DFT results

## Pb4SnS5 (I4/mmm, tetragonal)
HSEsol results
volume: 25.3 A^3/atom

## rock-salt GaN (Fm-3m)
GFN1-xTB (tight binding) results
volume: 11.0 A^3/atom
experiment: GaN (P63mc): volume 11.52 Å³/atom (diffraction)

## Ba2Cu3AgO4 (C2/m, monoclinic), at a pressure of 4.5 GPa
PBEsol results
volume: 15.6 A^3/atom

## KLa2NbO6 (C2/m, monoclinic), ε_biax = +1% in the (001) plane
HSE06 results
volume: 15.9 A^3/atom